Simulation summary

- Li4NiFe3O8 (space group C2): r2SCAN theoretical E_gap 0.68 eV
- vacancy-ordered double perovskite Rb2TeBr6 (space group Fm-3m): r2SCAN theoretical E_gap 2.14 eV [lab value: optical gap = 2.07 eV (powder, UV-visible absorption edge)]
- AlClO (space group P4_2/nmc, no. 137): r2SCAN net magnetic moment μ 0.00 μB per atom
- Br4Na3Tl (space group R-3m, no. 166): r2SCAN+rVV10 net magnetic moment μ 0.00 μB per atom
- KH (space group Fm-3m): r2SCAN ρ 1.47 g/cm3, E_compound − E_competing phases -85 meV per atom, crystal binding energy relative to isolated atoms 1.88 eV/atom [lab value: density = 1.47 g/cm³ (B1), cohesive energy = 1.89 eV per atom]
- CF2NSc3 (space group P2_1/m, no. 11): r2SCAN+rVV10 B_0 78 GPa
- CuO3Si (space group Pmma, no. 51): r2SCAN+rVV10 ρ 4.14 g/cm3, E_compound − E_competing phases 56 meV per atom, crystal binding energy relative to isolated atoms 5.60 eV/atom
- CaCl6Fe2 (space group C2/m, no. 12): r2SCAN+U+rVV10 (remark: the magnetic order is undecided) net magnetic moment μ 0.00 μB per atom
- HfCrGe (space group P-62m): PBE theoretical E_gap 0.00 eV
- B2IrSc (space group Pnma, no. 62), temperature: 1600: PET-MAD mean linear thermal expansion coefficient from 300 to 1600 K by molecular dynamics with a universal interatomic potential 10.6 10⁻⁶/K, thermal expansion anisotropy (max − min over the cell axes) from 300 K to 1600 K in MD with a universal interatomic potential 6.6 10⁻⁶/K
- Rb3Fe2Cl9 (space group P63mc): HSE06+D3 theoretical E_gap 3.02 eV
- CoO4Te (space group Pnc2, no. 30): r2SCAN+U+rVV10 atomic volume 11.0 A^3/atom
- CrMoO3 (space group R-3, no. 148): r2SCAN+rVV10 maximum on-site magnetic moment 2.28 Bohr magnetons, saturation magnetic polarisation J_s 0.00 T, min(E_non-FM) − E_FM -97 meV per magnetic atom
- LiScZn2Si2 (space group P-3m1): PBE (remark: metallic, and in good metals electrons carry most of the heat) Debye-averaged speed of sound 3.77 km s⁻¹, maximum speed of sound in any direction 6.61 km s⁻¹, min. single-crystal sound speed (all directions) 3.00 km s⁻¹, polycrystalline specific acoustic impedance ρv_L 24.2 MRayl, Cahill minimum thermal conductivity κ_min at 300 K 0.98 W/mK
- F6Na2RbSc (space group R3, no. 146): r2SCAN atomic volume 14.8 A^3/atom
- CaCrF4 (space group P-1, no. 2): r2SCAN+U maximum on-site magnetic moment 3.04 Bohr magnetons, saturation magnetic polarisation J_s 0.00 T, min(E_non-FM) − E_FM -21.9 meV per magnetic atom
- NaCu4GaO4 (space group I41/a): r2SCAN ρ 4.05 g/cm3, E_compound − E_competing phases 151 meV per atom, crystal binding energy relative to isolated atoms 4.06 eV/atom
- Cs2Ni3Se4 (space group Fmmm, no. 69): r2SCAN+rVV10 net magnetic moment μ 0.00 μB per atom
- CaGe2O5 (space group P-1): G0W0 with the Wannier-Mott model (from r2SCAN) (remark: with the binding by the Wannier-Mott model) theoretical optical energy gap from BSE on top of G0W0 5.13 eV
- F6GdSc (space group R-3, no. 148): r2SCAN+rVV10 ρ 4.23 g/cm3, E_compound − E_competing phases 95 meV per atom, crystal binding energy relative to isolated atoms 6.00 eV/atom
- ReCoOs (space group Ama2): r2SCAN maximum on-site magnetic moment 1.21 Bohr magnetons, saturation magnetic polarisation J_s 0.00 T, abs((N_↑ − N_↓)/(N_↑ + N_↓)) at E_F 0.0 %, min(E_non-FM) − E_FM -13 meV per magnetic atom
- Fe6Li7O13 (space group P1, no. 1): HSE06 maximum on-site magnetic moment 3.99 Bohr magnetons, saturation magnetic polarisation J_s 0.05 T
- AlMg2N5Si2 (space group Cmc2_1, no. 36), no spin: r2SCAN formation enthalpy -1.35 eV/atom
- Bi2BrLuO4 (space group P4/mmm, no. 123): r2SCANh atomic volume 17.0 A^3/atom [lab value: volume = 16.82 Å³/atom (diffraction)]